Computed values

Calculations on orthorhombic MoZrHf2O8 in Amm2, orthorhombic with DFT-LDA (remark: doubtful: it includes the strain energy of another functional's geometry) yield a formation energy per atom of -3.3 eV/atom.

With DFT-LDA, we obtain for rhombohedral ZnSiN2 (zinc silicon nitride) in R3m, rhombohedral (remark: doubtful: it includes the strain energy of another functional's geometry) a formation energy per atom of -0.8 eV/atom.

Calculations on monoclinic Ta3Si3C5 in Cm, monoclinic with DFT (PBEsol) yield a formation energy per atom of 0.0 eV/atom.

Calculations on trigonal Sn3CGe2 in P3m1, trigonal with PET-OMat-S (machine-learned potential) yield a formation energy per atom of 0.5 eV/atom.

With DFT (PBEsol), we obtain for monoclinic AlWB3 in Cm, monoclinic a formation energy per atom of 0.0 eV/atom.

With DFT (PBEsol), we obtain for trigonal SnPdAgAu in P3m1, trigonal a formation energy per atom of 0.1 eV/atom.

With PBE+U, we obtain for orthorhombic MnBaF5 in P2_12_12_1, orthorhombic a formation energy per atom of -3.4 eV/atom.

With DFT (PBE), we obtain for tetragonal HfCaSb2S2 in P4mm, tetragonal a formation energy per atom of -1.0 eV/atom.

With SevenNet-0 (machine-learned potential), we obtain for tetragonal TiSn2ZrO8 in I-4, tetragonal a formation energy per atom of -2.3 eV/atom.

With DFT (PBE), we obtain for trigonal Al2Ga3ScN6 in P3m1, trigonal a formation energy per atom of -1.0 eV/atom.

With r2SCAN meta-GGA, we obtain for tetragonal Pd2SrAs2 in I4/mmm, tetragonal a formation energy per atom of -0.8 eV/atom.

Calculations on MnNi9Ga2 in P4/mmm with DFT (PBE) yield a formation energy per atom of -0.2 eV/atom.

Calculations on monoclinic Nb2CoHg2O8 in C2/c, monoclinic with PBE+U yield a formation energy per atom of -2.0 eV/atom.

Calculations on trigonal VWC2 in P3m1, trigonal with MS2 (remark: doubtful: it includes the strain energy of another functional's geometry) yield a formation energy per atom of 0.4 eV/atom.

Calculations on HfZr3O8 in Pmm2 with DFT (PBE) yield a formation energy per atom of -3.4 eV/atom.

With PBEsol+D3(BJ), we obtain for monoclinic SnSi2O6 in C2, monoclinic (remark: doubtful: it includes the strain energy of another functional's geometry) a formation energy per atom of -2.2 eV/atom.

Calculations on orthorhombic TiMnSrSe4 in Imma, orthorhombic with PET-OMat-S (machine-learned potential) yield a formation energy per atom of -1.0 eV/atom.

Calculations on β-brass (ZnCu) with r2SCAN meta-GGA yield a formation energy per atom of -0.1 eV/atom. As measured, it has a formation enthalpy of -23.9 kJ/mol.

With DFT (PBEsol), we obtain for monoclinic SnPb2SeTe2 in Cm, monoclinic a formation energy per atom of -0.4 eV/atom.

With DFT (PBEsol), we obtain for orthorhombic Pd2Pt2GeSi in Pmmm, orthorhombic a formation energy per atom of -0.6 eV/atom.

Calculations on rhombohedral AlBP2 in R3m, rhombohedral with DFT (PBE) yield a formation energy per atom of -0.3 eV/atom.

With DFT (PBEsol), we obtain for CsRbMnHgF6 in P42/mmc a formation energy per atom of -2.3 eV/atom.

With DFT (PBEsol), we obtain for orthorhombic NbSi2 (niobium disilicide) in Cmcm, orthorhombic a formation energy per atom of -0.5 eV/atom. In the lab, NbSi2 (hexagonal, P6222) shows a formation enthalpy of -138.1 kJ/mol (298 K).

With PBE+D3(BJ), we obtain for Cd5HgZn2Se8 in P3m1 (remark: doubtful: it includes the strain energy of another functional's geometry) a formation energy per atom of -0.5 eV/atom.